DFT results

Calculations on Ta2Mo5 (R-3m) (+1% biaxial strain in the (10-10) plane) with PET-OMat-S (machine-learned potential) yield an E_strain of 3.603 meV atom⁻¹ and an avg. in-plane stress (+ = tension) of 3.485 GPa.
With PBEsol, we obtain for Y5C (R-3m) (+1.2% axial strain in the [1-100] direction) a cell volume per atom of 26.9 Å³ per atom.
With LDA, we obtain for CaKSbBr2Cl4 (C2) (remark: doubtful) a direction-averaged hole mass m_h (harmonic mean) of 3.561 mₑ.
Calculations on Pb3SnSSe3 (I4mm) with TM yield a calculated electronic band gap of 0.00 eV.
With r2SCAN, we obtain for SrAlGeH (P3m1) (+1% biaxial strain in the (10-10) plane) (remark: doubtful: the cell may not be fully relaxed; without LO-TO splitting) a maximum zone-center phonon frequency (no LO-TO splitting) of 1301 cm-1. In the lab, unstrained SrAlGeH (P3m1) shows a highest zone-centre phonon of 1220 cm⁻¹ (powder, FT-IR absorption in a KBr pellet).
With r2SCAN, we obtain for Ru2LaSi (Cmcm) (at a pressure of 8 GPa) an electronic density of states near the Fermi level (within about 0.2 eV) of 0.547 states/eV per atom.
With RPA@PBEsol, we obtain for CoFe2 (I4/mmm) (remark: doubtful: it includes the strain energy of another functional's geometry) an E_form of -0.09 eV atom⁻¹.
With PBEsol, we obtain for In2Co2Ir2FeMn (P-4m2) (ordered P-4m2 structure with 33% unlike-atom pairs) a cell volume per atom of 14.1 Å³ per atom.